Simulation summary

Calculations on MAX-phase GaNb2C (at the lattice parameters of Nb2AlC) with r²SCAN+rVV10 yield an electronic density of states near the Fermi level (within about 0.2 eV) of 0.413 states/eV per atom.
Calculations on WHfC2 in P4/mmm (at the lattice parameters of HfTiC2) with PBE yield an electronic density of states near the Fermi level (within about 0.2 eV) of 0.366 states/eV per atom, a mean magnitude of the group velocity on the Fermi surface of 7.519 10⁵ m/s, an isotropic shear modulus μ (Hill approximation) of 194.7 GPa, a Young's modulus E in the Hill approximation of 476.4 GPa, an elastic modulus C11 of 522.5 GPa and an elastic modulus C12 of 228.1 GPa.
Calculations on ordered Hf1.5Zr0.5N in Amm2 with PW91 yield an electronic density of states near the Fermi level (within about 0.2 eV) of 0.441 states/eV per atom.
With PBEsol, we obtain for TaSiC2 in Pmm2 an electronic density of states near the Fermi level (within about 0.2 eV) of 0.363 states/eV per atom.
Calculations on NiPtGeSi in Pm with WC yield an electronic density of states near the Fermi level (within about 0.2 eV) of 0.357 states/eV per atom.
Calculations on HfTe2 in P-3m1 (+2% biaxial strain parallel to (0001), zero out-of-plane strain) with PBE+D3(BJ) yield an electronic density of states near the Fermi level (within about 0.2 eV) of 0.261 states/eV per atom, a mean magnitude of the group velocity on the Fermi surface of 4.410 10⁵ m/s, an energy difference ΔE with respect to the unstrained lattice of 6.313 meV per atom and a mean biaxial stress (tension positive) of 1.681 GPa.
With GFN1-xTB (tight binding), we obtain for NbTiS4 in P-6m2 (+1.12% shear strain between [11-20] and [1-100]) an electronic density of states near the Fermi level (within about 0.2 eV) of 1.166 states/eV per atom, an energy difference ΔE with respect to the unstrained lattice of 0.212 meV per atom and a shearing stress of 0.418 GPa.
Calculations on NaPb3 in P4/mmm with r²SCAN+rVV10 (remark: doubtful) yield an electronic density of states near the Fermi level (within about 0.2 eV) of 0.470 states/eV per atom and a mean magnitude of the group velocity on the Fermi surface of 6.105 10⁵ m/s.
With r2SCAN, we obtain for PdAuAgBi in R-3m an electronic density of states near the Fermi level (within about 0.2 eV) of 0.300 states/eV per atom.
Calculations on Bi2Mg2Li3 in C2/m with vdW-DF yield an electronic density of states near the Fermi level (within about 0.2 eV) of 0.322 states/eV per atom.
Calculations on Al4Ni3Pt in P4/mmm (uniaxially strained by -4.5% along [110]) with PBE yield an electronic density of states near the Fermi level (within about 0.2 eV) of 0.428 states/eV per atom.
With MS2, we obtain for rock salt HfN in Fm-3m an electronic density of states near the Fermi level (within about 0.2 eV) of 0.296 states/eV per atom, a mean magnitude of the group velocity on the Fermi surface of 11.14 10⁵ m/s, an isotropic shear modulus μ (Hill approximation) of 167.2 GPa, a Young's modulus E in the Hill approximation of 421.6 GPa, an elastic modulus C11 of 645.1 GPa and an elastic modulus C12 of 118.0 GPa. Experiment gives HfN (Fm-3m) a shear modulus of 202 GPa (cubic), a Young's modulus of 530 GPa (fcc), a C11 of 679 GPa (rock salt) and a C12 of 119 GPa (295 K, neutron scattering).
With r2SCAN, we obtain for AuMn3La2Si4 in P-4m2 an electronic density of states near the Fermi level (within about 0.2 eV) of 0.385 states/eV per atom, a spin polarization around the Fermi energy of 4.03 % and a maximum atom-resolved spin moment of 3.497 μ_B.
With LAK, we obtain for InFe2P in P21 ((100) in-plane biaxial strain of -2.4%) an electronic density of states near the Fermi level (within about 0.2 eV) of 0.380 states/eV per atom, a spin polarization around the Fermi energy of -18.23 % and a maximum atom-resolved spin moment of 2.426 μ_B.
Calculations on InNi6As in P4/mmm ((100) in-plane biaxial strain of -1.2%) with WC (remark: doubtful) yield an electronic density of states near the Fermi level (within about 0.2 eV) of 0.579 states/eV per atom.
Calculations on Fe7W in Im-3m (+0.75% shear strain between [110] and [001]) with PW91 yield an electronic density of states near the Fermi level (within about 0.2 eV) of 0.599 states/eV per atom, a spin polarization around the Fermi energy of -0.11 %, a maximum atom-resolved spin moment of 2.433 μ_B, an energy difference ΔE with respect to the unstrained lattice of 0.268 meV per atom and a shearing stress of 0.959 GPa.
Calculations on a sheet of HgSiCSe (+1.5% biaxial strain in its plane) with WC yield an electronic density of states near the Fermi level (within about 0.2 eV) of 0.410 states/eV per atom.
Calculations on In in I41/amd with revTPSS yield an electronic density of states near the Fermi level (within about 0.2 eV) of 0.522 states/eV per atom and a mean magnitude of the group velocity on the Fermi surface of 13.49 10⁵ m/s.
Calculations on GeTiCSn in Pmm2 ((001) in-plane biaxial strain of -1%) with PBE yield an electronic density of states near the Fermi level (within about 0.2 eV) of 0.594 states/eV per atom, an energy difference ΔE with respect to the unstrained lattice of 1.094 meV per atom and a mean biaxial stress (tension positive) of -0.929 GPa.
Calculations on Ru2PbSrO6 in I-42m ((110) in-plane biaxial strain of +2%) with WC yield an electronic density of states near the Fermi level (within about 0.2 eV) of 0.566 states/eV per atom, a spin polarization around the Fermi energy of -25.42 % and a maximum atom-resolved spin moment of 1.013 μ_B.
With LDA, we obtain for MoN in P63/mmc an electronic density of states near the Fermi level (within about 0.2 eV) of 0.389 states/eV per atom.
With PBE+D4, we obtain for MgAuBi in P4/nmm an electronic density of states near the Fermi level (within about 0.2 eV) of 0.299 states/eV per atom.
With PBEsol, we obtain for fluorite-type ScH2 in Fm-3m ((001) in-plane biaxial strain of +3%) an electronic density of states near the Fermi level (within about 0.2 eV) of 0.244 states/eV per atom, a mean magnitude of the group velocity on the Fermi surface of 5.486 10⁵ m/s, an energy difference ΔE with respect to the unstrained lattice of 8.702 meV per atom and a mean biaxial stress (tension positive) of 5.176 GPa.
With PBEsol, we obtain for WSiC2 in I-42d ((001) in-plane biaxial strain of +2%) an electronic density of states near the Fermi level (within about 0.2 eV) of 0.686 states/eV per atom, an energy difference ΔE with respect to the unstrained lattice of 8.677 meV per atom and a mean biaxial stress (tension positive) of 5.809 GPa.
Calculations on Bi2PbMg in P4/mmm ((001) in-plane biaxial strain of +2.4%) with optB86b-vdW yield an electronic density of states near the Fermi level (within about 0.2 eV) of 0.486 states/eV per atom.
Calculations on Co2Ag in P-3m1 with PW91 yield an electronic density of states near the Fermi level (within about 0.2 eV) of 0.679 states/eV per atom, a mean magnitude of the group velocity on the Fermi surface of 4.202 10⁵ m/s, a spin polarization around the Fermi energy of -53.18 % and a maximum atom-resolved spin moment of 1.756 μ_B.
With r²SCAN+rVV10, we obtain for Ga2Se2Te in R-3m (at the lattice parameters of Sb2Se2Te) an electronic density of states near the Fermi level (within about 0.2 eV) of 0.406 states/eV per atom.
Calculations on ordered Hf0.5Ti0.5B in P21/m ((001) in-plane biaxial strain of -1%) with AM05 yield an electronic density of states near the Fermi level (within about 0.2 eV) of 0.500 states/eV per atom.
With PBEsol, we obtain for B2 GdMg in Pm-3m (remark: doubtful) an electronic density of states near the Fermi level (within about 0.2 eV) of 1.178 states/eV per atom and a spin polarization around the Fermi energy of -15.22 %.
With PBE, we obtain for HfV2CN2 in I4/mmm (at the lattice parameters of Zr2HfCN2) an electronic density of states near the Fermi level (within about 0.2 eV) of 0.842 states/eV per atom, a spin polarization around the Fermi energy of 61.07 % and a maximum atom-resolved spin moment of 1.276 μ_B.
Calculations on PtZrSb2Cl2 in P2/m with PBE (remark: doubtful) yield an electronic density of states near the Fermi level (within about 0.2 eV) of 0.348 states/eV per atom.
Calculations on In2KCSb in P4mm with WC (remark: doubtful) yield an electronic density of states near the Fermi level (within about 0.2 eV) of 0.296 states/eV per atom.